First-principles data

compound & space group & method & result & experimental value \\
\hline
rock-salt PbTe & - & r²SCAN & isotropic shear modulus 26.3 GPa; isotropic Young's modulus 65.3 GPa; isotropic Poisson's ratio 0.241; elastic constant C11 114 GPa; elastic constant C12 5.9 GPa; elastic constant C13 5.9 GPa & shear modulus = 21.1 GPa (300 K, ultrasonic pulse-echo), Young's modulus = 58 GPa, Poisson's ratio = 0.28 (300 K, ultrasonic pulse-echo), C11 = 107.95 GPa (single crystal, 303.2 K), C12 = 7.68 GPa (rock salt, single crystal) \\
rock-salt EuSe & Fm$\bar{3}$m & optB88-vdW & isotropic shear modulus 33.5 GPa; isotropic Young's modulus 81.4 GPa; isotropic Poisson's ratio 0.216; elastic constant C11 127 GPa; elastic constant C12 8.2 GPa; elastic constant C13 8.2 GPa & C11 = 116 GPa (cubic, 77 K), C12 = 12 GPa (cubic, 77 K) \\
CaGeO$_{3}$ perovskite & Pnma & r2SCAN0 & isotropic shear modulus 127 GPa; isotropic Young's modulus 321 GPa; isotropic Poisson's ratio 0.259; elastic constant C11 383 GPa; elastic constant C12 144 GPa; elastic constant C13 122 GPa & shear modulus = 109.5 GPa (ultrasonic interferometry with synchrotron X-rays) \\
Cs$_{2}$AgBiCl$_{6}$ double perovskite & Fm$\bar{3}$m & r2SCANh & isotropic shear modulus 10.4 GPa; isotropic Young's modulus 27.8 GPa; isotropic Poisson's ratio 0.334; elastic constant C11 45.9 GPa; elastic constant C12 19.0 GPa; elastic constant C13 19.0 GPa & C11 = 42.8 GPa (single crystal, 293 K, Brillouin light scattering), C12 = 21.2 GPa (single crystal, 293 K, Brillouin light scattering) \\
bismuthinite (Bi$_{2}$S$_{3}$) & Pnma & r²SCAN & isotropic shear modulus 12.9 GPa; isotropic Young's modulus 33.4 GPa; isotropic Poisson's ratio 0.301; elastic constant C11 28.9 GPa; elastic constant C12 16.2 GPa; elastic constant C13 13.8 GPa & Young's modulus = 41.5 GPa \\
NdB$_{6}$ (neodymium boride) & Pm$\bar{3}$m & revPBE+D3 & isotropic shear modulus 115 GPa; isotropic Young's modulus 286 GPa; isotropic Poisson's ratio 0.238; elastic constant C11 485 GPa; elastic constant C12 29.8 GPa; elastic constant C13 29.8 GPa & C11 = 469 GPa (single crystal, 200 K, ultrasonic), C12 = 73 GPa (single crystal, 200 K, ultrasonic) \\
brucite Mg(OH)$_{2}$ & P$\bar{3}$m1 & r2SCAN+rVV10 & isotropic shear modulus 45.6 GPa; isotropic Young's modulus 109 GPa; isotropic Poisson's ratio 0.201; elastic constant C11 177 GPa; elastic constant C12 50.4 GPa; elastic constant C13 17.1 GPa & shear modulus = 33.4 GPa (Brillouin elastic constants), C11 = 156.7 GPa (brucite, trigonal, single crystal, 300 K, Brillouin scattering), C12 = 44.4 GPa (brucite (CdI2-type, trigonal), single crystal, 300 K, Brillouin spectroscopy), C13 = 12 GPa (brucite, trigonal, single crystal, 300 K, Brillouin scattering) \\
Bi4Ge3O12 & I-43d & r²SCAN & isotropic shear modulus 45.7 GPa; isotropic Young's modulus 109 GPa; elastic constant C11 121 GPa; elastic constant C12 26.4 GPa; elastic constant C13 26.4 GPa; elastic constant C33 121 GPa & C11 = 115.8 GPa (single crystal, 298 K), C12 = 27 GPa (single crystal, 298 K) \\
carobbiite (KF) & - & revPBE & isotropic shear modulus 14.3 GPa; isotropic Young's modulus 35.6 GPa; isotropic Poisson's ratio 0.245; elastic constant C11 44.4 GPa; elastic constant C12 12.7 GPa; elastic constant C13 12.7 GPa & shear modulus = 17 GPa (rocksalt), Young's modulus = 41 GPa, Poisson's ratio = 0.275 (isotropic average of measured elastic constants), C11 = 64.9 GPa (single crystal, 300 K), C12 = 14.6 GPa (NaCl structure, single crystal, 298 K, adiabatic, ultrasonic) \\
EuB$_{6}$ (europium boride) & Pm$\bar{3}$m & RPBE & isotropic shear modulus 102 GPa; isotropic Young's modulus 248 GPa; isotropic Poisson's ratio 0.215; elastic constant C11 416 GPa; elastic constant C12 8.7 GPa; elastic constant C13 8.7 GPa & C11 = 415 GPa (single crystal, 200 K, ultrasonic), C12 = 42 GPa (single crystal, 200 K, ultrasonic) \\
jadarite (NaLiHSiB$_{3}$O$_{8}$) & - & GGA-PBEsol & isotropic shear modulus 35.7 GPa; isotropic Young's modulus 87.9 GPa; isotropic Poisson's ratio 0.231; elastic constant C11 114 GPa; elastic constant C12 26.0 GPa; elastic constant C13 10.9 GPa & - \\
A15 Cr$_{3}$Si & - & rVV10 & isotropic shear modulus 155 GPa; isotropic Young's modulus 386 GPa; isotropic Poisson's ratio 0.240; elastic constant C11 485 GPa; elastic constant C12 129 GPa; elastic constant C13 129 GPa & shear modulus = 137 GPa, Young's modulus = 351 GPa, Poisson's ratio = 0.286, C11 = 416 GPa, C12 = 98.7 GPa \\